Crystal  Symmetry  Case  Functional  Remark  Result  expt.
Al<sub>2</sub>Ga<sub>3</sub>InP<sub>6</sub>  P3m1  -  LDA  -  directionally averaged hole effective mass (harmonic mean) 0.336 m_e  -
Ca<sub>3</sub>Cu<sub>2</sub>P<sub>4</sub>Zn<sub>2</sub>  P-3m1  -3% uniaxial strain parallel to [0001]  PBEsol  without LO-TO splitting  ω<sub>max</sub>(Γ) 320 cm⁻¹  -
Pt<sub>3</sub>Ti<sub>5</sub>  P4/mmm  -  PET-OMat-S (machine-learned potential)  -  bulk elastic modulus 157 GPa  -
AcBiRb<sub>2</sub>S<sub>4</sub>  P2/m  at a pressure of 6 GPa  HSE06+BSE  -  index of refraction n at a wavelength of 589 nm accounting for electron-hole attraction 2.789  -
tetradymite-type Bi<sub>2</sub>SeTe<sub>2</sub>  R-3m  +1.5% uniaxial strain parallel to [1-100]  PET-OMat-S+D3(BJ) (machine-learned potential)  without LO-TO splitting  ω<sub>max</sub>(Γ) 151 cm⁻¹  unstrained Bi2SeTe2 (R-3m): highest zone-centre phonon 154.7 cm⁻¹ (4 K, Raman scattering)
Ga<sub>2</sub>P<sub>2</sub>Sr  R-3m  -  PBEsol  -  VRH shear modulus G 45.85 GPa; VRH Young's modulus 111.5 GPa; C<sub>11</sub> 135.4 GPa; C<sub>12</sub> 29.72 GPa; C<sub>13</sub> 35.05 GPa; C<sub>33</sub> 118.6 GPa  -
BIn<sub>2</sub>P<sub>3</sub>  I-4m2  -1.2% (001) biaxial strain  HSE06  -  computed direct band gap 0.986 eV  -
1T-PdS2  P-3m1  -  vdW-DF2  without LO-TO splitting  ω<sub>max</sub>(Γ) 296 cm⁻¹  PdS2 (Pbca): highest zone-centre phonon 482 cm⁻¹ (film, 10 nm, polarized Raman)